Calculated properties

In3Se4 (C2/m)
functional: r²SCAN
elastic shear modulus: 15 GPa
elastic modulus: 38 GPa

monopotassium phosphate (KH₂PO₄) (P-1, no. 2)
functional: G₀W₀@r²SCAN
calculated G₀W₀ quasiparticle band gap: 9.10 eV
measured: KH2PO4 (tetragonal paraelectric, I-42d): band gap = 7.6 eV

Mo2IrB2 (Pnnm), (110) surface
functional: r²SCAN
electron work function: 4.5 eV

NiCo₃ (P6₃/mmc, no. 194), interstitial P atom
functional: r²SCAN
interstitial phosphorus binding energy: -2.19 eV
excess volume of the cell with one added P atom over the pristine cell: 19.0 Å3
change in total magnetization of the cell upon insertion of one P atom: 0.76 Bohr magnetons

Ca₂P₂Se₆ (P2₁/c, no. 14)
functional: r²SCAN
net magnetic moment μ: 0.0 Bohr magnetons per atom

Ag₃GeS₄ (I-42m, no. 121)
functional: r²SCAN+rVV10
volume per atom: 22 Å3/atom

Ni₄SrAs₂ (R-3m, no. 166)
functional: r²SCAN
calculated energy gap: 0.0 eV

Cr₂Ta₂C₃ (R-3m, no. 166), non-spin-polarized
functional: r²SCAN
density: 11.11 g/cm³
E_coh: 6.82 eV atom⁻¹
N(EF): 0.481 per eV per atom

Ti3Co4Zn (R-3m)
functional: r²SCAN
elastic shear modulus: 93 GPa
elastic modulus: 235 GPa

RuRhO₄ (Cmmm, no. 65)
functional: r²SCAN
elastic shear modulus: 109 GPa
elastic modulus: 288 GPa

Ga₇Fe₈BeTe₈O₄₈ (P1, no. 1)
functional: HSE
volume per atom: 10 Å3/atom

Al₅V (P6₃22, no. 182), (10-11) facet
functional: r²SCAN
γ_surf: 1.4 J m⁻²

Au₂Hf (I4/mmm, no. 139), (001) facet
functional: GGA-PBEsol
electron work function: 5.3 eV

IrAgS₂ (P2₁/m, no. 11)
functional: r²SCAN+rVV10
density: 7.81 g/cm³
E_compound − E_competing phases: 29 meV atom⁻¹
E_coh: 4.60 eV atom⁻¹

InZn₂Sr₂ (C2/c, no. 15)
functional: r²SCAN
net magnetic moment μ: 0.0 Bohr magnetons per atom

Sn₂Te₃ (Pnma, no. 62), (001) facet
functional: r²SCAN+rVV10
remark: perhaps lowered by a distortion
γ_surf: 0.4 J m⁻²

DySbTe3 (P2/m)
functional: HSE
remark: 4f levels left out
calculated Eg^dir: 1.06 eV
calculated band-gap energy (incl. SOC): 0.74 eV

Zn6Ti36BN24 (Cm), no spin
functional: r²SCAN
calculated energy gap: 0.0 eV

In₂Mg₃Se₆ (R3, no. 146)
functional: r²SCAN+rVV10
calculated energy gap: 1.5 eV

GaCd₂AgTe₄ (I-42m, no. 121)
functional: r²SCAN+rVV10
density: 5.86 g/cm³
E_compound − E_competing phases: 6 meV atom⁻¹
E_coh: 2.76 eV atom⁻¹

Y₄Si₃ (I-43d, no. 220), (111) facet
functional: r²SCAN
γ_surf: 1.4 J m⁻²

Ag2SnSe2S (Cmc21)
functional: r²SCAN+rVV10
elastic shear modulus: 11 GPa
elastic modulus: 31 GPa

potassium bismuth sulfide (KBiS₂) (R-3m, no. 166)
functional: r²SCAN
formation energy: -0.9 eV atom⁻¹

TiNiZn2 (F-43m)
functional: r²SCAN
density: 7.51 g/cm³
E_compound − E_competing phases: 22 meV atom⁻¹
E_coh: 3.38 eV atom⁻¹
N(EF): 0.42 per eV per atom

In3GaO6 (R-3)
functional: DD-r²SCANH with spin-orbit coupling
DD-r2SCANH minimum direct gap minus fundamental gap: 0.08 eV

RuMg₂Dy (Pnma, no. 62)
functional: r²SCAN
formation energy: -0.2 eV atom⁻¹

MoSBr (F-43m)
functional: r²SCAN+rVV10
formation energy: -0.9 eV atom⁻¹

scandium monosulfide (ScS) (P6₃/mmc, no. 194), non-spin-polarized
functional: r²SCAN
calculated energy gap: 0.0 eV
measured: ScS (Fm-3m): band gap = 0 eV (a metal, no gap)

HfFe₃O₈ (Immm, no. 71)
functional: r²SCAN
net magnetic moment μ: 0.0 Bohr magnetons per atom

ZnAgLi₃ (P2₁/m, no. 11), (21-1) facet
functional: r²SCAN
γ_surf: 0.8 J m⁻²

HfCaLi₂F₈ (I-4, no. 82)
functional: r²SCAN
density: 4.70 g/cm³
E_compound − E_competing phases: -14 meV atom⁻¹
E_coh: 5.41 eV atom⁻¹

GaZnNi (P4₂/mmc, no. 131)
functional: r²SCAN
elastic shear modulus: 58 GPa
elastic modulus: 149 GPa